Computed values

- As2 Au1 Co1 Pd2 (space group No. 115): r²SCAN cell volume per atom 16 A^3/atom
- Au1 P1 Sr2 (space group No. 160): GGA-PBEsol cell volume per atom 30 A^3/atom
- Hf1 N1 W2 (space group No. 65): PET-OMat-S (machine-learned potential) cell volume per atom 15 A^3/atom
- In4BAs4Sb (space group R3m): SevenNet-0 (machine-learned potential) cell volume per atom 27 A^3/atom
- Ba1 Ga1 Sn1 Zn2 (space group No. 42): GGA-PBEsol cell volume per atom 23 A^3/atom
- In2GaBBi2Sb2 (space group Pmm2): HISS cell volume per atom 30 A^3/atom
- In2Ga2SSe3 (space group R3m): BEEF-vdW cell volume per atom 29 A^3/atom
- Ge2 Mo1 Si2 Ti1 (space group No. 38), [001] axis strained uniaxially by -1%: HSE cell volume per atom 14 A^3/atom
- silver aluminum sulfide (space group No. 156), +1% biaxial strain parallel to (10-10): LDA cell volume per atom 18 A^3/atom [observed: unstrained AgAlS2 (P3m1): volume = 18.14 Å³/atom (diffraction)]
- MoPt2-type VPt2, -0.75% biaxial strain parallel to (010): GGA-PBEsol cell volume per atom 14 A^3/atom [observed: unstrained VPt2 (Immm): volume = 14.39 Å³/atom (diffraction)]
- Al1 Mo1 (space group No. 63): GGA-PBEsol cell volume per atom 15 A^3/atom
- As1 O1 Y1 Zn1 (space group No. 129): r²SCAN cell volume per atom 17 A^3/atom
- Al4 Pd1 Pt1 (space group No. 123): r²SCAN cell volume per atom 17 A^3/atom
- Cu1 Li1 S1 (space group No. 216): PET-OMat-S (machine-learned potential) cell volume per atom 14 A^3/atom
- Ag1 K2 Sb1 (space group No. 63), [100] axis strained uniaxially by -1.5%: B3PW91 cell volume per atom 35 A^3/atom [observed: unstrained Ag1 K2 Sb1 (C2221): volume = 33.97 Å³/atom (diffraction)]
- Hg2 S1 Se3 Zn2 (space group No. 160): GGA-PBEsol cell volume per atom 25 A^3/atom